crystal, space group, system, method, result, experiment
tetragonal Ca2ZnN2, "I4/mmm, no. 139", 4 GPa, PBEsol, lattice constant a 3.486 Å; lattice constant c 12.32 Å; density 3.851 g/cm³; mean distance to the nearest neighbour 2.025 Å; shortest distance from Ca to its first shell of neighbours 2.351 Å; longest distance from Ca to its first shell of neighbours 2.472 Å, "Ca2ZnN2 (I4/mmm) at ambient pressure: a = 3.583, c = 12.658 Å"
diamond cubic elemental silicon, "Fd-3m, no. 227", 4 GPa, PBEsol, lattice constant a 5.362 Å; density 2.421 g/cm³; mean distance to the nearest neighbour 2.322 Å; shortest distance from Si to its first shell of neighbours 2.322 Å; longest distance from Si to its first shell of neighbours 2.322 Å; change in volume -3.844 %, "Si (Fd-3m) at ambient pressure: a = 5.43 Å (298 K); Si (diamond, Fd-3m) at ambient pressure: density = 2.329 g/cm³ (300 K)"
B20 cobalt monosilicide, "P2_13, no. 198", 4.5 GPa, PBEsol, lattice constant a 4.360 Å; density 6.972 g/cm³; mean distance to the nearest neighbour 2.286 Å; shortest distance from Co to its first shell of neighbours 2.286 Å; longest distance from Co to its first shell of neighbours 2.683 Å; change in volume -1.762 %, "CoSi (FeSi type (B20), P213) at ambient pressure: a = 4.443 Å; CoSi (cubic, P213) at ambient pressure: density = 6.6 g/cm³"
CuAu-ordered GaAlN2, "P-4m2, no. 115", -, PBEsol, lattice constant a 3.142 Å; lattice constant c 4.424 Å; density 4.741 g/cm³; mean distance to the nearest neighbour 1.908 Å, -
3C-gallium monophosphide, -, -, PBEsol, lattice constant a 5.435 Å; density 4.165 g/cm³; mean distance to the nearest neighbour 2.354 Å; shortest distance from P to its first shell of neighbours 2.354 Å; longest distance from P to its first shell of neighbours 2.354 Å, "a = 5.451 Å (zincblende, 300 K), density = 4.138 g/cm³ (cubic, 300 K)"
calcite calcium carbonate, -, 10 GPa, r²SCAN, lattice constant a 4.956 Å; lattice constant c 15.72 Å; density 2.982 g/cm³; mean distance to the nearest neighbour 1.482 Å; shortest distance from Ca to its first shell of neighbours 2.278 Å; longest distance from Ca to its first shell of neighbours 2.278 Å, "CaCO3 (calcite (Iceland spar), R-3c) at ambient pressure: density = 2.7 g/cm³ (290 K); CaCO3 (calcite, R-3c) at ambient pressure: a = 4.989, c = 17.062 Å (299 K, X-ray powder diffraction)"
rhombohedral Ru5Ir, "R32, no. 155", -, PBEsol, lattice constant a 4.672 Å; lattice constant c 12.79 Å; density 14.37 g/cm³; mean distance to the nearest neighbour 2.637 Å, -
CaCu2Si2, I4/mmm, -, PBEsol, lattice constant a 4.009 Å; lattice constant c 9.790 Å; density 4.714 g/cm³; mean distance to the nearest neighbour 2.508 Å, "a = 4.04, c = 10 Å (diffraction)"
anti-rutile dititanium nitride, -, -, PBEsol, lattice constant a 4.903 Å; lattice constant c 3.002 Å; density 5.050 g/cm³; mean distance to the nearest neighbour 2.058 Å; shortest distance from Ti to its first shell of neighbours 2.058 Å; longest distance from Ti to its first shell of neighbours 2.060 Å, "a = 4.945, c = 3.034 Å (rutile), density = 4.91 g/cm³ (X-ray density)"
hexagonal KZnP, "P6_3/mmc, no. 194", -, r²SCAN, lattice constant a 4.060 Å; lattice constant c 10.16 Å; density 3.102 g/cm³; mean distance to the nearest neighbour 2.715 Å, "a = 4.09, c = 10.14 Å (diffraction)"
C54-titanium disilicide, -, 4 GPa, PBEsol, lattice constant a 4.717 Å; lattice constant b 8.097 Å; lattice constant c 8.450 Å; density 4.282 g/cm³; mean distance to the nearest neighbour 2.505 Å; shortest distance from Ti to its first shell of neighbours 2.518 Å, "TiSi2 (Fddd): a = 4.8, b = 8.27, c = 8.55 Å (quoted from Rosenkranz and Frommeyer, on the paper's own axes); TiSi2 (Fddd) at ambient pressure: density = 4.043 g/cm³"
otavite (cadmium(II) carbonate), "R-3c, no. 167", -, r²SCAN, lattice constant a 4.964 Å; lattice constant c 16.28 Å; density 4.944 g/cm³; mean distance to the nearest neighbour 1.494 Å, "a = 4.923, c = 16.287 Å (calcite type), density = 4.96 g/cm³ (otavite, calcite type, specific gravity)"
reidite (zirconium(IV) silicate), "I4_1/a, no. 88", -, PBEsol, lattice constant a 4.739 Å; lattice constant c 10.46 Å; density 5.181 g/cm³; mean distance to the nearest neighbour 1.740 Å, "a = 4.776, c = 10.62 Å (diffraction), density = 5.19 g/cm³ (scheelite type)"
B1 scandium monoarsenide, -, -, PBEsol, lattice constant a 5.417 Å; density 5.008 g/cm³; mean distance to the nearest neighbour 2.709 Å; mean distance from Sc to its 6 nearest neighbours 2.709 Å, a = 5.487 Å (NaCl type)
beta-plumbic oxide, -, 3 GPa, r²SCAN, lattice constant a 4.944 Å; lattice constant c 3.408 Å; density 9.534 g/cm³; mean distance to the nearest neighbour 2.146 Å; shortest distance from Pb to its first shell of neighbours 2.146 Å; longest distance from Pb to its first shell of neighbours 2.174 Å, "PbO2 (rutile type, P42/mnm) at ambient pressure: a = 4.94, c = 3.36 Å; PbO2 (β, P42/mnm) at ambient pressure: density = 9.375 g/cm³ (single crystal)"
trigonal Pt2Ga3, "P-3m1, no. 164", -, PBEsol, lattice constant a 4.243 Å; lattice constant c 5.219 Å; density 12.23 g/cm³; mean distance to the nearest neighbour 2.524 Å; shortest distance from Ga to its first shell of neighbours 2.507 Å; longest distance from Ga to its first shell of neighbours 3.078 Å, "a = 4.22, c = 5.17 Å (D5_13)"
Rb2NiF6, Fm-3m, -, PBEsol, lattice constant a 8.411 Å; density 3.836 g/cm³; mean distance to the nearest neighbour 2.055 Å, a = 8.44 Å (cubic)
Li3In2, R-3m, -, PBEsol, lattice constant a 4.698 Å; lattice constant c 14.47 Å; density 4.512 g/cm³; mean distance to the nearest neighbour 2.819 Å; shortest distance from Li to its first shell of neighbours 2.771 Å; longest distance from Li to its first shell of neighbours 3.269 Å, "a = 4.748, c = 14.74 Å (diffraction)"
rocksalt barium monoselenide, -, -, PBEsol, lattice constant a 6.557 Å; density 5.096 g/cm³; mean distance to the nearest neighbour 3.279 Å, "a = 6.6 Å, density = 5.02 g/cm³ (B1)"
H-phase Ti2AlC, -, +1.5% equibiaxial strain in (0001), PBEsol, lattice constant a 3.083 Å; lattice constant c 13.55 Å; density 4.011 g/cm³; mean distance to the nearest neighbour 2.299 Å; shortest distance from Al to its first shell of neighbours 2.880 Å; longest distance from Al to its first shell of neighbours 3.083 Å, "unstrained Ti2AlC (211 MAX phase, P63/mmc): density = 4.1 g/cm³; unstrained Ti2AlC (P63/mmc): a = 3.056, c = 13.623 Å"
rutile-type ruthenia, -, under uniaxial strain of +1% in the [110] direction, PBEsol, lattice constant a 4.490 Å; lattice constant c 3.080 Å; density 7.119 g/cm³; mean distance to the nearest neighbour 1.940 Å; shortest distance from O to its first shell of neighbours 1.932 Å; longest distance from O to its first shell of neighbours 1.978 Å, "unstrained RuO2 (P42/mnm): density = 7.05 g/cm³; unstrained RuO2 (tetragonal, P42/mnm): a = 4.51, c = 3.11 Å"
B2 YIr, "Pm-3m, no. 221", -, PBEsol, lattice constant a 3.384 Å; density 12.05 g/cm³; mean distance to the nearest neighbour 2.930 Å; mean distance from Ir to its 8 nearest neighbours 2.930 Å, a = 3.4 Å
hieratite (KSF), -, 12 GPa, PBEsol, lattice constant a 7.400 Å; density 3.611 g/cm³; mean distance to the nearest neighbour 1.897 Å; shortest distance from K to its first shell of neighbours 2.621 Å; longest distance from K to its first shell of neighbours 2.621 Å; change in volume -22.96 %, "K2SiF6 (K2PtCl6 type, Fm-3m) at ambient pressure: a = 8.17 Å; K2SiF6 (cubic, Fm-3m) at ambient pressure: density = 2.66 g/cm³"
wurtzite carborundum, -, -, PBEsol, lattice constant a 3.074 Å; lattice constant c 5.045 Å; density 3.225 g/cm³; mean distance to the nearest neighbour 1.882 Å; shortest distance from Si to its first shell of neighbours 1.882 Å; longest distance from Si to its first shell of neighbours 1.896 Å, "a = 3.08 Å (2H, approximate value), density = 3.2 g/cm³ (2H wurtzite, single crystal, X-ray density, X-ray diffraction)"